Co2 Fe2 Ga2 Ir1 Ni1 [P$\bar{4}$m2, no. 115], substitutional Pd impurity at the Ni site, 1-in-4 replacement
functional: r²SCAN
remark: doubtful
net spin magnetisation per cell: 41.38 μB

Ca2 Cu1 O3 [Immm, no. 71]
functional: optB88-vdW
density of states within about 0.4 eV of the Fermi energy: 0.129 states/eV per atom

Al1 Ni2 P1 [P2$_{1}$/c, no. 14], (001) surface plane, slab thickness = 7.8 Å
functional: vdW-DF3-opt1
remark: doubtful: it includes the strain energy of another functional's geometry
surface energy γ: 2.1 J m-2

C3 Ge7 Si6 [R3m, no. 160], substitutional As impurity at the Ge site (site 1 of 7), 4.76% As-doped
functional: OFR2
density of states within about 0.4 eV of the Fermi energy: 0.171 states/eV per atom

O2 Zr1 [C2/m, no. 12], (110) surface plane, slab thickness = 9.0 Å
functional: TASK
IP: 7.3 eV

ZrTeS4, Br substituting for S (next to 2 Te and 1 Zr) in a sheet, 1 in 48
functional: r²SCAN
remark: doubtful: the cells may differ in a second way, such as a distortion that only some of them made, so their differences needn't come from the stated change
WF: 4.8 eV

C1 Ge3 [R$\bar{3}$m, no. 166], (11$\bar{2}$0) surface plane, slab thickness = 3.6 Å
functional: PBEsol
surface energy γ: 0.7 J m-2

Sn3GeO8 [Cm], neutral O interstitial, 36-atom cell
functional: HSE06
calculated maximum bandgap in the neighbourhood of the Fermi energy: 3.651 eV
calculated HOMO-LUMO gap: 3.651 eV

GaAl7As8 [Amm2], neutral Al vacancy (site 2 of 4), 64-atom cell, from the pure elements
functional: r2SCAN+D3(BJ)
remark: doubtful: it includes the strain energy of another functional's geometry
defect formation energy: 4.7 eV

Al1 Ta1 Y1 [P4/nmm, no. 129]
functional: PBEsol
ΔE$_{f}$: -0.2 eV/atom

Mo1 Se3 Ta1 Te1 [Cm, no. 8], two-dimensional crystal, N = 2 layers
functional: HSE06+D3(BJ)
IP: 5.4 eV

tetragonal perovskite BaTiO$_{3}$, neutral O vacancy (next to 2 Ti), 40 atoms per supercell
functional: PBEsol
calculated maximum bandgap in the neighbourhood of the Fermi energy: 2.082 eV
calculated HOMO-LUMO gap: 0.000 eV
observed: undoped BaTiO3 (P4mm): band gap = 3.55 eV (polycrystal, optical band gap)

Al1 Cl3 [R$\bar{3}$, no. 148]
functional: HSE06+D3
calculated minimum vertical band gap: 7.036 eV

Fe2 Si1 [P$\bar{3}$m1, no. 164], substitutional Mo impurity at the Fe site (next to 2 Fe and 6 Si), 1-in-24 replacement
functional: r²SCAN
remark: doubtful: the cells may be in different spin or electronic states, so their differences needn't come from the stated change
density of states within about 0.4 eV of the Fermi energy: 0.673 states/eV per atom
spin polarization near E$_{F}$: -35.60 %
net spin magnetisation per cell: 46.22 μB

Nb1 S5 Se5 W4, two-dimensional crystal
functional: HSE06
calculated maximum bandgap in the neighbourhood of the Fermi energy: 1.686 eV
calculated HOMO-LUMO gap: 0.000 eV

In3 Ir4 Sn3 [P2/m, no. 10]
functional: PBEsol+SOC
calculated band gap: 0.0 eV

As1 I5 Pb4 [C2/m, no. 12]
functional: HISS+SOC
calculated band gap: 0.8 eV

Br6 Cs2 W1 [Fm$\bar{3}$m, no. 225], (111) surface plane, slab thickness = 6.1 Å
functional: r²SCAN
surface energy γ: 0.1 J m-2

C1 N5 Ta5 W1 [Pm, no. 6], neutral Ta vacancy (site 5 of 5), 24-atom supercell, referenced to the pure elements
functional: PET-OMAD-S (machine-learned potential)
defect formation energy: 3.7 eV

hexagonal ZrO [P$\bar{6}$2m, no. 189], (10$\bar{1}$1) surface plane, slab thickness = 5.2 Å
functional: HSE12
remark: doubtful: it includes the strain energy of another functional's geometry
surface energy γ: 1.7 J m-2

Cd3Hg3S2Te4 [Pm], Sb substituting for Te (site 3 of 4), 1 in 8
functional: PBEsol
calculated HOMO-LUMO gap: 0.000 eV

Hg2 Mg1 Te3 [Cc, no. 9], (010) surface plane, slab thickness = 20.6 Å
functional: HISS
remark: doubtful: it includes the strain energy of another functional's geometry
surface energy γ: 0.3 J m-2

Ag3 Co3 Ni2 [Cmmm, no. 65]
functional: N12
ΔE$_{f}$: 0.4 eV/atom

C8 Mo5 Nb2 Ta1 [Pm, no. 6]
functional: PET-OMAD-S (machine-learned potential)
shear sound speed (polycrystalline): 4.467 km/s
Debye temperature (elastic): 672.4 K

Pd1 Se2 [Pa$\bar{3}$, no. 205], substitutional Mg impurity at the Pd site, 1-in-8 replacement
functional: rev-vdW-DF2
remark: doubtful: it includes the strain energy of another functional's geometry
substitutional energy: -1.4 eV

Ni4 P2 Zr1 [P4$_{2}$/mnm, no. 136], neutral Ni antisite on the P site, 28 atoms per supercell
functional: HSE06
density of states within about 0.4 eV of the Fermi energy: 0.524 states/eV per atom

Au5 Hf3 [P4/mmm, no. 123], (110) surface plane, slab thickness = 9.9 Å
functional: LDA
WF: 4.4 eV

RbAgS3 [C2/c], (001) surface, 7.0 Å film
functional: HISS
calculated minimum vertical band gap: 3.216 eV

Ti3NiS6 [P-31c]
functional: r2SCAN+rVV10
density of states within about 0.4 eV of the Fermi energy: 0.432 states/eV per atom

Pt1 Si1 Y1 [Pnma, no. 62], substitutional Zr impurity at the Y site, 1-in-8 replacement
functional: MVS
density of states within about 0.4 eV of the Fermi energy: 0.361 states/eV per atom

Al9 Cu2 Pt4 [P$\bar{1}$, no. 2], substitutional Ag impurity at the Cu site, 1-in-4 replacement
functional: PBEsol
density of states within about 0.4 eV of the Fermi energy: 0.214 states/eV per atom

Ca3 Se4 Sn1 [P4/mmm, no. 123], (110) surface plane, slab thickness = 8.8 Å
functional: LDA
calculated band gap: 0.9 eV